{"formula": "F6 Ga1 Y1", "sg": "Fm3̄m", "xc": "HISS", "calculated max. energy gap near EF [eV]": 10.25, "calculated highest occupied to lowest unoccupied eigenvalue gap [eV]": 10.25}
{"formula": "CoSb2-type IrN₂", "case": "Ta(Ir) center, 1 in 12", "xc": "r2SCAN+D3(BJ)-ATM+SOC", "calculated max. energy gap near EF [eV]": 0.327, "calculated highest occupied to lowest unoccupied eigenvalue gap [eV]": 0.327}
{"formula": "2H-CuAlO₂", "xc": "M06-2X", "calculated max. energy gap near EF [eV]": 7.392, "calculated highest occupied to lowest unoccupied eigenvalue gap [eV]": 7.392}
{"formula": "C2 Hf1 Si1", "sg": "Pmc2₁", "xc": "HSE", "calculated max. energy gap near EF [eV]": 1.023, "calculated highest occupied to lowest unoccupied eigenvalue gap [eV]": 1.023}
{"formula": "Ag1 F6 Rb2 Sc1", "sg": "Fm3̄m", "xc": "mBJ", "calculated max. energy gap near EF [eV]": 4.904, "calculated highest occupied to lowest unoccupied eigenvalue gap [eV]": 4.904}
{"formula": "V4HfTiO10", "sg": "Amm2", "xc": "HSE", "calculated max. energy gap near EF [eV]": 2.145, "calculated highest occupied to lowest unoccupied eigenvalue gap [eV]": 2.145, "largest local spin magnetic moment μ_spin [μB]": 1.645}
{"formula": "BaCuP2O7", "sg": "P-1", "case": "neutral O vacancy (site 2 of 7), 44-atom cell", "xc": "HSE", "calculated max. energy gap near EF [eV]": 2.502, "calculated highest occupied to lowest unoccupied eigenvalue gap [eV]": 2.502, "net μ_spin per cell [μB]": 4, "largest local spin magnetic moment μ_spin [μB]": 0.801}
{"formula": "Pb8S4SeTe3", "sg": "P-1", "case": "neutral Pb vacancy (site 3 of 4), 32-atom cell", "xc": "r2SCAN+rVV10", "calculated max. energy gap near EF [eV]": 0.981, "calculated highest occupied to lowest unoccupied eigenvalue gap [eV]": 0.000}
{"formula": "CaTi2O4-type MgAl₂O₄", "case": "S(O) center (next to 4 Al), 6.25% S", "xc": "GGA-PBEsol", "calculated max. energy gap near EF [eV]": 3.825, "calculated highest occupied to lowest unoccupied eigenvalue gap [eV]": 3.825}
{"formula": "CsYIn2Cl6", "sg": "R3", "case": "Tl substituting for In (site 2 of 2), 1 in 6", "xc": "HSE", "calculated max. energy gap near EF [eV]": 4.211, "calculated highest occupied to lowest unoccupied eigenvalue gap [eV]": 4.211}
{"formula": "Cd1 Mg2 O4 Zn1", "sg": "P4/mmm", "xc": "HSE", "calculated max. energy gap near EF [eV]": 2.162, "calculated highest occupied to lowest unoccupied eigenvalue gap [eV]": 2.162}
{"formula": "O6 Pd1 Sr2 Te1", "sg": "C2/m", "xc": "B3LYP", "calculated max. energy gap near EF [eV]": 3.477, "calculated highest occupied to lowest unoccupied eigenvalue gap [eV]": 3.477}
{"formula": "Cs2 Ni3 S4", "sg": "Fmmm", "case": "S(Ni)× center (site 2 of 2), 36-atom cell", "xc": "DFT-LDA", "calculated max. energy gap near EF [eV]": 0.647, "calculated highest occupied to lowest unoccupied eigenvalue gap [eV]": 0.647}
{"formula": "Hg1 S3 Te1 Zn3", "sg": "P3m1", "case": "P(Te) center, 1 in 4", "xc": "HSE", "remark": "doubtful", "calculated max. energy gap near EF [eV]": 0.695, "net μ_spin per cell [μB]": 0.000, "largest local spin magnetic moment μ_spin [μB]": 0.000}
{"formula": "Ac1 Na1 Pb2 S4", "sg": "I4/mmm", "case": "Hg(Na) center, 1 in 4", "xc": "HSE", "calculated max. energy gap near EF [eV]": 0.566, "calculated highest occupied to lowest unoccupied eigenvalue gap [eV]": 0.000}
{"formula": "fergusonite LuNbO₄", "case": "Sr(Lu) center, 1 in 4", "xc": "r²SCAN", "calculated max. energy gap near EF [eV]": 4.224, "calculated highest occupied to lowest unoccupied eigenvalue gap [eV]": 0.000}
{"formula": "Br13 Cs6 Li9 S2", "sg": "P1", "case": "middle pair", "xc": "DFT-LDA", "calculated max. energy gap near EF [eV]": 2.288, "calculated highest occupied to lowest unoccupied eigenvalue gap [eV]": 2.288}
{"formula": "Co-åkermanite (Ca₂CoSi₂O₇)", "xc": "r2SCAN+rVV10", "calculated max. energy gap near EF [eV]": 2.314, "calculated highest occupied to lowest unoccupied eigenvalue gap [eV]": 2.314}
{"formula": "Al3 Ga2 In3 P8", "sg": "Cm", "case": "Cd(In) center (site 2 of 3), 1 in 6", "xc": "HLE17", "calculated max. energy gap near EF [eV]": 1.672, "calculated highest occupied to lowest unoccupied eigenvalue gap [eV]": 0.000}
{"formula": "ScAg2GaS4", "sg": "I-4", "case": "neutral Ag interstitial, 32-atom cell", "xc": "HSE", "calculated max. energy gap near EF [eV]": 2.533, "calculated highest occupied to lowest unoccupied eigenvalue gap [eV]": 0.000}
{"formula": "Ba5 In4 S7 Te4", "sg": "Imm2", "xc": "HSE", "calculated max. energy gap near EF [eV]": 2.081, "calculated highest occupied to lowest unoccupied eigenvalue gap [eV]": 2.081, "experiment": "band gap 2.13 eV (optical absorption edge)"}
{"formula": "As5 Ga5 In1 P1", "sg": "Pm", "case": "V(Ga)× center (site 2 of 5), 24-atom cell", "xc": "HSE", "calculated max. energy gap near EF [eV]": 0.947, "calculated highest occupied to lowest unoccupied eigenvalue gap [eV]": 0.000}
{"formula": "As5 In7 Sb2", "sg": "I4̄m2", "xc": "HSE", "calculated max. energy gap near EF [eV]": 0.205, "calculated highest occupied to lowest unoccupied eigenvalue gap [eV]": 0.205}
{"formula": "2H-SnS₂", "case": "Be(Sn) center, 1 in 9", "xc": "HSE06+D3(BJ)", "remark": "doubtful: the cells may be in different spin or electronic states, so their differences needn't come from the stated change", "calculated max. energy gap near EF [eV]": 1.301, "experiment": "SnS2 (P-3m1): band gap 2.22 eV (single crystal, n-type, grown by chlorine vapor transport)"}